DFT results

cubic AlCu₂Ti in Fm-3m, No. 225, (111) in-plane biaxial strain of +1.2% by EAM (force field) → atomic volume 14.8 Å^3/atom; vs measured: unstrained AlCu2Ti (Fm-3m): volume 13.66 Å³/atom (diffraction)
tetragonal PtIr₃ in I4/mmm, No. 139 by PBEsol → atomic volume 14.3 Å^3/atom
tetragonal BiTi₂Sc₂Sb in I4mm, No. 107 by HSE06 → atomic volume 21.3 Å^3/atom
tetragonal SeO₃ in P-42₁c, No. 114, at a pressure of 2 GPa by PET-MAD-S 1.6+D3(BJ) (machine-learned potential) → atomic volume 13.5 Å^3/atom; vs measured: SeO3 (P-421c) at ambient pressure: volume 15.32 Å³/atom (diffraction)